DFT results

We ran DFT-PBEsol on zinc-blende AgCl and found that its calculated minimum vertical band gap is 1.032 eV. As measured, AgCl (Fm-3m) has a smallest direct gap of 5.15 eV.
When monoclinic Ga4CaO7 [#15] ((001) plane strained biaxially by +2%) is calculated with HSE06@PBE, the calculated minimum vertical band gap is 4.019 eV.
We ran DFT (LDA) on a sheet of SnZrHfSe6 and found that its calculated minimum vertical band gap is 0.852 eV.
We ran HSEsol on rhombohedral Sc4Y3N7 [#166] (R-3m ordering, 43% unlike pairs) and found that its calculated minimum vertical band gap is 1.684 eV.
When monoclinic SnGe3Si2N8 [#6] is calculated with LAK, the calculated minimum vertical band gap is 2.817 eV.
We ran PBE0 on VSeO4 [P21/c] (spins alternating (010) planes) and found that its calculated minimum vertical band gap is 4.237 eV and its maximum spin magnetic moment on a single atom is 1.038 Bohr magnetons.
When BaNCTeCl [P21/m] (+2.4% biaxial strain in the (100) plane) is calculated with HSE06@PBE, the calculated minimum vertical band gap is 3.744 eV.
When cubic InK3F6 [#225] is calculated with DFT-r2SCAN, the calculated minimum vertical band gap is 6.280 eV.
We ran r²SCAN+rVV10 on trigonal Hf3S4Se2 [#164] (P-3m1 ordering, 17% unlike pairs) and found that its calculated minimum vertical band gap is 1.261 eV.
When stannite-type SnZnCu2Se4 (uniaxial strain ∥ [001]: -3%) is calculated with HSEsol, the calculated minimum vertical band gap is 0.442 eV. In the lab, unstrained SnZnCu2Se4 (kesterite, I-4) shows a band gap of 1.0 eV (approximate value).
We ran HSE06@PBE on monoclinic ZrHfO4 [#11] ((010) plane strained biaxially by -1%) and found that its calculated minimum vertical band gap is 6.284 eV.
When monoclinic BiSbSe3 [#9] ((100) plane strained biaxially by -1%) is calculated with WC, the calculated minimum vertical band gap is 0.534 eV.
We ran DFT (LDA) on arsenopyrite (FeAsS) and found that its calculated minimum vertical band gap is 0.905 eV. Experiment gives it a band gap of 0.78 eV.
We ran HSE06@PBE on PbGePBr [Pmn21] (+2% biaxial strain in the (010) plane) and found that its calculated minimum vertical band gap is 1.409 eV.
When beta-tridymite SiO2 [#194] (uniaxial strain ∥ [11-20]: -1.2%) is calculated with PBE0@PBE, the calculated minimum vertical band gap is 7.954 eV. In experiments on unstrained SiO2 (P42/mnm), the optical gap is 8.75 eV (single crystal, 290 K, optical absorption threshold).
When monoclinic TiHfO4 [#8] is calculated with DFT (LDA), the calculated minimum vertical band gap is 3.115 eV.